{"compound": "wurtzite boron nitride", "system": "+1% equibiaxial strain in (10-10)", "method": "PW91", "relative permittivity εr (electronic contribution, averaged over directions)": 4.609, "polarization-averaged long-wavelength refractive index": 2.147, "expt.": "unstrained BN (F-43m): electronic permittivity 4.5; unstrained BN (phase not stated): refractive index 2.117 (at 589 nm, cation coordination 4, mean if anisotropic)"}
{"compound": "GaAlNSb", "space_group": "Pmm2", "method": "DFT (PBE)", "remark": "without LO-TO splitting", "highest optical phonon frequency at Γ [cm^-1]": 693}
{"compound": "InBSb2", "space_group": "P-4m2", "system": "+1% equibiaxial strain in (100)", "method": "PBE+D4", "calculated VBM–CBM gap [eV]": 0.00}
{"compound": "C (carbon)", "space_group": "Fd-3m", "system": "-2% equibiaxial strain in (001)", "method": "DFT (r2SCAN)", "remark": "without LO-TO splitting", "highest optical phonon frequency at Γ [cm^-1]": 1374, "expt.": "unstrained C (diamond, Fd-3m): highest zone-centre phonon 1332 cm⁻¹ (single crystal, Raman)"}
{"compound": "Si15C", "space_group": "Amm2", "method": "GFN1-xTB (tight binding)", "remark": "without LO-TO splitting", "highest optical phonon frequency at Γ [cm^-1]": 545}
{"compound": "Hf3W3Sb2", "space_group": "R32", "method": "DFT (PBEsol)", "volume [Å³/atom]": 18.2}
{"compound": "ordered Ge0.5Si0.5O2", "space_group": "Cmmm", "method": "PET-MAD-S 1.6 (machine-learned potential)", "remark": "without LO-TO splitting", "highest optical phonon frequency at Γ [cm^-1]": 888}
{"compound": "Pb3C2Ge", "space_group": "Cmc21", "method": "DFT (PBEsol)", "cell parameter a [Å]": 3.647, "b-axis lattice constant [Å]": 23.99, "c [Å]": 5.979, "crystal density [g cm⁻³]": 9.122, "mean nearest-neighbour distance [Å]": 2.366, "minimum first-shell distance around C [Å]": 2.259}
{"compound": "InGa2P2As", "space_group": "Imm2", "system": "-2.4% uniaxial strain along [100]", "method": "GFN1-xTB (tight binding)", "energy relative to the unstrained structure [meV per atom]": 3.983, "stress along the uniaxial loading direction (positive for tension) [GPa]": -2.279}
{"compound": "Ti2AgIn", "space_group": "P4mm", "system": "ε_[100] = -1%, uniaxial", "method": "PET-OMat-S (machine-learned potential)", "lowest Γ-point phonon frequency excluding acoustic modes (imaginary reported as negative) [cm^-1]": 109.2}
{"compound": "NbWTe4", "space_group": "P-6m2", "system": "-3% equibiaxial strain in (0001)", "method": "rev-vdW-DF2", "relative change in the (0001) interplanar spacing [%]": 2.162}
{"compound": "Ca4MnV3O13", "space_group": "R3m", "method": "PBE+U", "E_f [eV per atom]": -2.67}
{"compound": "layered hexagonal aluminum nitride", "method": "DFT (PBE)", "volume [Å³/atom]": 10.0, "expt.": "AlN (P63mc): volume 10.43 Å³/atom (diffraction)"}
{"compound": "L12 TaCo3", "space_group": "Pm-3m", "method": "DFT (r2SCAN)", "DOS near EF (about ±0.2 eV) [states/eV per atom]": 0.713, "mean carrier speed at the Fermi energy [10⁵ m/s]": 2.954}
{"compound": "Pb4S3Se", "space_group": "Imm2", "method": "DFT (PBE)", "remark": "doubtful", "hole eff. mass (directional harmonic avg.) [m_0]": 0.195}
{"compound": "Cd3B2Si3C2", "space_group": "P-6m2", "method": "DFT (r2SCAN)", "remark": "doubtful: it includes the strain energy of another functional's geometry", "E_f [eV per atom]": 0.75}
{"compound": "ZrNb2", "space_group": "Fd-3m", "method": "DFT (PBEsol)", "remark": "without LO-TO splitting", "highest optical phonon frequency at Γ [cm^-1]": 287}
{"compound": "MgZnSi2O6", "space_group": "Cm", "system": "+1% biaxial strain in the (100) plane", "method": "DFT-LDA", "volume [Å³/atom]": 9.9}
{"compound": "TiO2", "space_group": "P3221", "method": "DFT (PBE)", "relative total energy (P3121 phase taken as zero) [meV per atom]": 1.21}
{"compound": "CdI2-type hafnium disulfide", "method": "DFT-LDA", "incompressibility [GPa]": 50, "expt.": "bulk modulus 31.9 GPa"}
{"compound": "YGaN2", "space_group": "P3m1", "method": "MACE-MPA-0 (machine-learned potential)", "volume [Å³/atom]": 15.3}
{"compound": "Ti3Ta2Co4Cu", "space_group": "P4mm", "method": "RPBE", "net magnetization [μB per atom]": 0.41}
{"compound": "HfTiZr2O8", "space_group": "I-42m", "system": "+0.75% biaxial strain in the (110) plane", "method": "DFT (PBE)", "lowest Γ-point phonon frequency excluding acoustic modes (imaginary reported as negative) [cm^-1]": 90.04, "relative permittivity εr (electronic contribution, averaged over directions)": 5.573, "polarization-averaged long-wavelength refractive index": 2.361}
{"compound": "CdSnSeTe", "space_group": "R3m", "method": "SevenNet-l3i5 (machine-learned potential)", "E_f [eV per atom]": -0.36}